Ni3Fe2Mn in P4/nmm | r²SCAN (remark: doubtful: it relaxed to a cell whose proportions differ from the given one's by over 8%) | mean density of states in a window of roughly ±0.4 eV centred on E_F: 0.647 states/eV per atom | spin polarisation in the vicinity of the Fermi level: -55.51 % | largest atomic spin magnetic moment: 3.653 μB
MgZnGa in C2/m | r²SCAN | mean density of states in a window of roughly ±0.2 eV centred on E_F: 0.271 states/eV per atom
beta-indium(II) selenide | HSE06+D3 | computed largest eigenvalue gap in the neighborhood of the Fermi level: 1.274 eV | computed HOMO-LUMO gap: 1.274 eV [measured: band gap 1.28 eV]
Sr8Ca in I4/mmm | r²SCAN | formation energy: 0.0 eV per atom
Ti2GaN in R3m, (11-20) surface, 7.4 Å film | PBEsol | surface energy per unit area: 2.4 J/m^2
AlTlPo2 in I4/mcm | LDA (remark: doubtful: the gap is so narrow that the bands may be inverted) | average electron effective mass: 0.26 mₑ
Nb2WMo8 in C2/m | r²SCAN | mean density of states in a window of roughly ±0.4 eV centred on E_F: 0.497 states/eV per atom
NiSi2, (311) film, about 15 Å thick | r²SCAN | work function: 5.0 eV
Hf2TiCrN4 in I-4m2, (100) surface, 6.6 Å film | WC (remark: doubtful: it includes the strain energy of another functional's geometry) | surface energy per unit area: 1.6 J/m^2
Cu3Ag4 in I4mm | EAM (force field) (remark: doubtful: it relaxed to a cell whose proportions differ from the given one's by over 8%) | volume per atom: 15 Å3/atom
TaFe4Rh in F-43m, Ni substituting for Fe, 1 in 16 | PBEsol | mean density of states in a window of roughly ±0.4 eV centred on E_F: 1.085 states/eV per atom | spin polarisation in the vicinity of the Fermi level: -3.20 % | net spin magnetisation per cell: 24.79 μB | largest atomic spin magnetic moment: 1.800 μB
AlB2-type CrB2 in P6/mmm, P substituting for B, 12.5% P | HISS | mean density of states in a window of roughly ±0.4 eV centred on E_F: 0.215 states/eV per atom | spin polarisation in the vicinity of the Fermi level: 38.23 % | net spin magnetisation per cell: 11.07 μB | largest atomic spin magnetic moment: 2.920 μB
Bi2IrSc4(101) surface in I4/mcm, 12.3 Å slab | SOGGA | work function: 3.6 eV
Ba2Cs4Cl4IBr3 in Amm2 | HSE06 | volume per atom: 48 Å3/atom
VPd5As in P4/mmm, neutral As vacancy, 28-atom cell | HSE06 | mean density of states in a window of roughly ±0.4 eV centred on E_F: 0.250 states/eV per atom | spin polarisation in the vicinity of the Fermi level: 3.74 % | net spin magnetisation per cell: 7.715 μB | largest atomic spin magnetic moment: 1.966 μB
PtPdNa2K2As4 in C2/m | r²SCAN | volume per atom: 25 Å3/atom
PtV8, (101) film, ≈11-Å-thick layer, film plane {310} in the underlying cubic frame, outermost V exchanged for Ta | r²SCAN | mean density of states in a window of roughly ±0.2 eV centred on E_F: 0.930 states/eV per atom
Na4CdAs2 in R-3m, (11-20) surface, 10.2 Å film | HSE06 | surface energy per unit area: 0.3 J/m^2
Sn4InAlMn6Zr in P-6m2 | PET-OMat-S (machine-learned potential) | volume per atom: 17 Å3/atom
strontium lutetium oxide (SrLu2O4) in Cmcm, neutral lutetium antisite on the strontium site (Lu_Sr), 28 atoms per supercell, pure elements as reference | PBEsol+D3 (remark: doubtful: it includes the strain energy of another functional's geometry) | formation energy E_f: 0.9 eV
B2PSb in R3m, As substituting for P (site 2 of 2), 1 in 18 | HSE06 (remark: doubtful: it includes the strain energy of another functional's geometry) | substitution energy E_sub: 0.3 eV
CoIr2Sc3(010) surface in Cmmm, 13.4 Å slab | HSE06 (remark: doubtful: it includes the strain energy of another functional's geometry) | surface energy per unit area: 2.0 J/m^2
Nb2TiZr3Sb2 in I4mm | PBEsol | volume per atom: 20 Å3/atom
IrMg2Si2 in P4/mbm, neutral interstitial iridium (Ir_i), 40 atoms per supercell, pure elements as reference | OFR2 (remark: doubtful: it includes the strain energy of another functional's geometry) | formation energy E_f: -0.3 eV
InSc4C2S in P-6m2, silicon on the indium site (Si_In), 1 in every 4 substituted | LDA | mean density of states in a window of roughly ±0.4 eV centred on E_F: 0.364 states/eV per atom
ZnCo3(110) surface in P4/mmm, 3.6 Å slab | PBEsol+SOC | work function: 4.6 eV
InNbTi2 in Fm-3m, zinc on the indium site (Zn_In), 1 in every 8 substituted | r²SCAN | substitution energy E_sub: 0.5 eV
RbK2TeH in P4/mmm, Bi substituting for Te, 1 in 8 | r²SCAN | computed largest eigenvalue gap in the neighborhood of the Fermi level: 2.231 eV | computed HOMO-LUMO gap: 0.000 eV
Ti5V3Al2N6 in P3m1 | r²SCAN (remark: doubtful: the cells may be in different spin or electronic states, so their differences needn't come from the stated change) | c: 22.91 Å
FrSbO3 in P-1, neutral vacancy on the francium sublattice (V_Fr), 30-atom supercell | HSE06 | computed largest eigenvalue gap in the neighborhood of the Fermi level: 2.406 eV | computed HOMO-LUMO gap: 2.406 eV | net spin magnetisation per cell: 1 μB | largest atomic spin magnetic moment: 0.580 μB
ScSiSe3 in R-3, sheet, 4-layer | HSE12 | average electron effective mass: 0.47 mₑ
Al5Co4Ta(101) surface in P4/mmm, 5.6 Å slab | LDA (remark: doubtful: it includes the strain energy of another functional's geometry) | surface energy per unit area: 3.0 J/m^2